At the r2SCAN0 level, Pb2V2O5(SeO3)2 (P-1) shows an atomic volume of 14 A^3/atom. As measured, it has a volume of 14.04 Å³/atom (293 K, diffraction).
At the optB86b-vdW level, paraguanajuatite (Bi₂Se₃) shows an atomic volume of 29 A^3/atom. Measurements on it find a volume of 28.38 Å³/atom (diffraction).
At the BLYP level, Th2Se5 (Pbcn) shows an atomic volume of 26 A^3/atom. Experimentally, it has a volume of 24.07 Å³/atom (diffraction).
According to revPBE+D3, 7M weberite Ta₂Ca₂O₇ has an atomic volume of 13 A^3/atom. Experiment gives Ta2Ca2O7 (Fd-3m) a volume of 12.67 Å³/atom (diffraction).
According to r2SCAN+D3, tetragonal InAgSe₂ has an atomic volume of 28 A^3/atom. Experimentally, it has a volume of 27.27 Å³/atom (diffraction).
According to PBE+D3, rock-salt RbF (Fm3̄m) has an atomic volume of 23 A^3/atom. When it is measured, the volume is 22.43 Å³/atom (diffraction).
According to r2SCAN, ReB₄ (P6₃/mmc) has an atomic volume of 8 A^3/atom.
According to r2SCAN, stibiocolumbite (NbSbO₄) has an atomic volume of 14 A^3/atom. Experiment gives NbSbO4 (Pna21) a volume of 13.47 Å³/atom (diffraction).
According to vdW-DF2, NbBr5 (P-1) has an atomic volume of 34 A^3/atom. Measurements on it find a volume of 30.28 Å³/atom (215 K, diffraction).
According to revPBE, Au₃Ba₄Ge₂₀ (Pm3̄n) has an atomic volume of 25 A^3/atom. Experiment gives it a volume of 23.32 Å³/atom (diffraction).
According to r2SCAN-L, fluorite-type SrF₂ has an atomic volume of 16 A^3/atom. In experiments on it, the volume is 16.26 Å³/atom (diffraction).
At the PBE0 level, hexagonal Ce₂O₃ shows an atomic volume of 16 A^3/atom. Experiment gives Ce2O3 (P321) a volume of 15.80 Å³/atom (diffraction).
According to r2SCAN+D4, Mg₇Si₄O₁₆H₂ (C2) has an atomic volume of 9 A^3/atom. In the lab, Mg7Si4O16H2 (Pmma) shows a volume of 9.28 Å³/atom (diffraction).
At the r2SCAN+rVV10 level, ZnNa₂Ge₂Se₆ (I4/mcm) shows an atomic volume of 26 A^3/atom. In the lab, it shows a volume of 25.62 Å³/atom (293 K, diffraction).
According to PBEsol, LuCd₄O₁₀B₃ (Cm) has an atomic volume of 12 A^3/atom. When LuCd4O10B3 (Cm) is measured, the volume is 11.77 Å³/atom (293 K, diffraction).
At the r2SCAN+D3 level, Tl2SnS3 (C2/m) shows an atomic volume of 27 A^3/atom. In the lab, it shows a volume of 27.15 Å³/atom (diffraction).